Task: estimate the SevenNet-l3i5 (machine-learned potential) result for Hf2TiTaO8 (hafnium titanium tantalum oxide) (P2/m).
Answer: GH 80.11 GPa, Hill-averaged Young's modulus 210.0 GPa, νH 0.311, longitudinal wave speed cL in a polycrystal 5.986 km/s, transverse sound velocity vt of the polycrystalline aggregate 3.138 km/s and θD from the mean sound velocity 454.6 K

Task: estimate the PBEsol result for Sr2ZrSnO6 (strontium zirconium tin oxide) (Fm-3m).
Answer: GH 91.82 GPa, Hill-averaged Young's modulus 231.7 GPa, C11 319.5 GPa, C12 83.60 GPa and C44 77.60 GPa

Task: estimate the LDA result for In2S3 (R-3m) (on the lattice of Sb2S3).
Answer: GH 17.25 GPa, Hill-averaged Young's modulus 41.10 GPa, C11 96.78 GPa, C12 32.59 GPa and C13 7.05 GPa

Task: estimate the MACE-MPA-0 (machine-learned potential) result for BeCu3O4 (beryllium copper oxide) (Cm).
Answer: GH 34.96 GPa and Hill-averaged Young's modulus 96.81 GPa

Task: estimate the MS2 result for PbSe (lead monoselenide) (Fm-3m) (using the PbS cell parameters).
Answer: GH 35.64 GPa, Hill-averaged Young's modulus 93.22 GPa, C11 209.9 GPa, C12 16.38 GPa, C44 15.47 GPa and νH 0.308
When unstrained PbSe (Fm-3m) is measured, the shear modulus is 26.2 GPa (isotropic average of measured elastic constants), the C11 is 124 GPa (300 K), the C12 is 19.3 GPa (300 K), the C44 is 15.91 GPa (298 K) and the Poisson's ratio is 0.28. When unstrained PbSe (rock salt, Fm-3m) is measured, the Young's modulus is 65.2 GPa (ultrasonic sound velocity).

Q: What does MACE-MPA-0 (machine-learned potential) give for TaHfC2 (tantalum hafnium carbide) (P4/mmm)?
A: The GH is 230.5 GPa, the Hill-averaged Young's modulus is 560.5 GPa, the C11 is 633.8 GPa, the C12 is 214.1 GPa, the C13 is 145.6 GPa and the C33 is 679.2 GPa.
When TaHfC2 (alloy, Fm-3m) is measured, the Young's modulus is 549 GPa (95.7% dense).

Q: What does PBE give for wurtzite indium monophosphide (P63mc)?
A: The GH is 30.93 GPa, the Hill-averaged Young's modulus is 79.08 GPa, the C11 is 104.5 GPa, the C12 is 42.32 GPa and the C13 is 30.61 GPa.
Experimentally, InP (F-43m) has a shear modulus of 34 GPa and a Young's modulus of 89 GPa.

Task: estimate the PBEsol result for B3NPAs (P3m1).
Answer: GH 108.5 GPa, Hill-averaged Young's modulus 271.6 GPa, C11 293.4 GPa, C12 155.8 GPa and C13 63.88 GPa

Task: estimate the PET-OMAD-S (machine-learned potential) result for CdHgZn2Se4 (P3m1).
Answer: GH 19.05 GPa, Hill-averaged Young's modulus 51.25 GPa, C11 77.34 GPa, C12 42.69 GPa, C13 39.00 GPa and C33 102.4 GPa

Task: estimate the PBE+D3(BJ) result for wurtzite CdTe (P63mc).
Answer: GH 12.53 GPa, Hill-averaged Young's modulus 34.06 GPa, C11 57.75 GPa, C12 34.23 GPa and C13 27.58 GPa
When CdTe (F-43m) is measured, the shear modulus is 14.2 GPa. When CdTe (cubic, F-43m) is measured, the Young's modulus is 36.52 GPa.

Q: What does SevenNet-0 (machine-learned potential) give for CoRh2 (Fm-3m)?
A: The GH is 22.07 GPa, the Hill-averaged Young's modulus is 63.15 GPa, the C11 is 203.6 GPa, the C12 is 124.7 GPa, the C44 is 14.65 GPa and the νH is 0.430.

Task: estimate the MACE-MPA-0 (machine-learned potential) result for MgSiAs2 (magnesium silicon arsenide) (Pna21).
Answer: GH 23.51 GPa, Hill-averaged Young's modulus 63.04 GPa, νH 0.340, longitudinal wave speed cL in a polycrystal 5.300 km/s, transverse sound velocity vt of the polycrystalline aggregate 2.607 km/s and θD from the mean sound velocity 301.0 K

Task: estimate the MACE-MPA-0 (machine-learned potential) result for CdHgCa2S4 (cadmium mercury calcium sulfide) (P3m1).
Answer: GH 7.32 GPa, Hill-averaged Young's modulus 20.71 GPa, C11 55.63 GPa, C12 35.35 GPa, C13 30.57 GPa and C33 57.57 GPa

Task: estimate the PET-OMAD-S+D3(BJ) (machine-learned potential) result for Hf3ZrS5Se3 (Pm).
Answer: GH 32.66 GPa and Hill-averaged Young's modulus 79.23 GPa

Task: estimate the AM05 result for zinc-blende boron monophosphide (F-43m).
Answer: GH 157.6 GPa, Hill-averaged Young's modulus 354.9 GPa, C11 328.7 GPa, C12 72.85 GPa and C44 181.2 GPa
Measurements on it find a shear modulus of 136 GPa, a Young's modulus of 362 GPa (polycrystal, nanoindentation), a C11 of 354 GPa (single crystal, picosecond interferometry at room temperature), a C12 of 100 GPa (293 K) and a C44 of 160 GPa (zincblende, 298 K, Brillouin scattering).

Task: estimate the PBE result for HfSiO4 (hafnium(IV) silicate) (Cmmm).
Answer: GH 128.9 GPa and Hill-averaged Young's modulus 327.5 GPa
Experimentally, HfSiO4 (I41/amd) has a Young's modulus of 297 GPa (powder, nanoindentation).